DFT results

[r2SCAN meta-GGA] La₂Pt₄Al₃Sn in P-4m2: average volume per atom = 20.3 Å³ per atom
[r2SCAN meta-GGA] LiY6In5 in Cmmm: average volume per atom = 26.3 Å³ per atom
[r2SCAN meta-GGA] SrMgPd in P-62m: average volume per atom = 24.9 Å³ per atom
[r2SCAN meta-GGA] CeFe₂Al₁₀ in Cmcm: average volume per atom = 15.6 Å³ per atom
[r2SCAN meta-GGA] Cu₄Au₄Zn₃ in Immm: average volume per atom = 14.3 Å³ per atom
[r2SCAN meta-GGA] CoPd₆Ag in P4/mmm: average volume per atom = 14.9 Å³ per atom
[r2SCAN meta-GGA] Y₂PtAl₃ in P6₃/mmc: average volume per atom = 19.3 Å³ per atom
[r2SCAN meta-GGA] Li2CaPaF8 in I-4: average volume per atom = 12.6 Å³ per atom
[r2SCAN meta-GGA] Bi2MnPtO8 in Cmmm: average volume per atom = 12.5 Å³ per atom
[r²SCAN+rVV10] C₁₂H₁₁Br₂HgN₉O in P-1: average volume per atom = 11.8 Å³ per atom
[r2SCAN meta-GGA] SrB2S4 in Cc: average volume per atom = 20.2 Å³ per atom [measured: SrB2S4 (R-3): volume = 21.93 Å³/atom (diffraction)]
[r2SCAN meta-GGA] VZnGa in P4/nmm: average volume per atom = 14.6 Å³ per atom
[r2SCAN meta-GGA] Mg₅AgAl in C2/c: average volume per atom = 20.7 Å³ per atom
[r2SCAN meta-GGA] Ni₂Pt₉In in P4/mmm: average volume per atom = 14.9 Å³ per atom
[r2SCAN meta-GGA] Am2Sn2O7 in Fd-3m: average volume per atom = 13.4 Å³ per atom
[r2SCAN meta-GGA] cesium pentatitanate in C2/m: average volume per atom = 15.7 Å³ per atom
[r2SCAN meta-GGA] Sr₂CaGeO in P4/mmm: average volume per atom = 24.1 Å³ per atom
[r²SCAN+rVV10] BiGa₂Te₄ in I4/m: average volume per atom = 32.5 Å³ per atom
[r2SCAN meta-GGA] Ba₆AgIn in I4/mmm: average volume per atom = 51.8 Å³ per atom
[r2SCAN meta-GGA] La2HgC2 in C2/c: average volume per atom = 22.6 Å³ per atom
[r2SCAN meta-GGA] Y2Pd4AlGe3 in P-4m2: average volume per atom = 18.2 Å³ per atom
[r²SCAN+rVV10] C₂₀H₃₆N₄O₁₀ in P-1: average volume per atom = 8.2 Å³ per atom
[r²SCAN+rVV10] CsLi₂Ca₂Br₇ in I4/mmm: average volume per atom = 29.9 Å³ per atom
[r2SCAN meta-GGA] Sc₂HfSe₄ in C2/m: average volume per atom = 23.0 Å³ per atom